First-principles data

SnAu2 (I4/mmm) was studied in DFT-PBEsol, where its volume equals 19.4 Å³ per atom.

Mn3Fe4 (I4/mmm) was studied in PET-OMat-S (machine-learned potential), where its volume equals 11.2 Å³ per atom.

MoRh2O6 (P4_2/mnm) was studied in DFT-PBEsol, where its volume equals 10.6 Å³ per atom. When it is measured, the volume is 10.68 Å³/atom (diffraction).

Within DFT-r2SCAN, InAl3P2As2 (R3m) is found to have a volume of 23.0 Å³ per atom.

ilmenite-type TiSnO3 (R-3) was studied in r2SCAN+rVV10, where its volume equals 15.2 Å³ per atom.

Within DFT-PBEsol, Rh3S8 (R-3) is found to have a volume of 16.1 Å³ per atom.

Within DFT-r2SCAN, HfCa6Se2S6 (Fm-3m) is found to have a volume of 25.1 Å³ per atom.

Zn5AuPdY (C2/m) was studied in DFT-PBEsol, where its volume equals 16.8 Å³ per atom.

Co12TiTa3 (Immm) was studied in DFT-r2SCAN (remark: doubtful), where its volume equals 12.1 Å³ per atom.

MoSc2Si2 (P4/mbm) was studied in DFT-r2SCAN, where its volume equals 17.2 Å³ per atom.

Within DFT-PBEsol, ordered Hg0.2Zn0.8S0.8Te0.2 (Cm) is found to have a volume of 21.9 Å³ per atom.

Within r2SCAN+rVV10+SOC, ordered LaIn0.5Ga0.5 (P4/mmm) is found to have a volume of 28.4 Å³ per atom.

α-cristobalite SiO2 (P4_12_12) was studied in non-SCC DFTB (tight binding), where its volume equals 13.5 Å³ per atom. Experimentally, it has a volume of 14.27 Å³/atom (296 K, diffraction).

Within DFT-HSE06, IrBiTe (P213) is found to have a volume of 23.1 Å³ per atom.

ordered Sr2Zn0.5Cd0.5O3 (C2/m) was studied in DFT-PBEsol, where its volume equals 15.4 Å³ per atom.

Na2H2Cl3F (Pm) was studied in DFT-r2SCAN, where its volume equals 18.5 Å³ per atom.